Task: estimate the PET-OMat-S+D3(BJ) (machine-learned potential) result for Al2NP [R3m] (-2% biaxial strain in the (0001) plane).
Answer: volume 14 Å3/atom

Q: What does GFN1-xTB (tight binding) give for Al2PAs [R3m] (under biaxial strain of -0.5% in the (0001) plane)?
A: The volume is 21 Å3/atom.

Q: What does MACE-MPA-0 (machine-learned potential) give for O2-lithium cobalt oxide (under biaxial strain of -1.5% in the (0001) plane)?
A: The volume is 8 Å3/atom.
When unstrained LiCoO2 (R-3m) is measured, the volume is 8.04 Å³/atom (298 K, diffraction).

Task: estimate the RPBE result for beta-lithium sulfate (-3% [010] uniaxial strain).
Answer: volume 13 Å3/atom
Experiment gives unstrained Li2SO4 (P21/c) a volume of 11.70 Å³/atom (diffraction).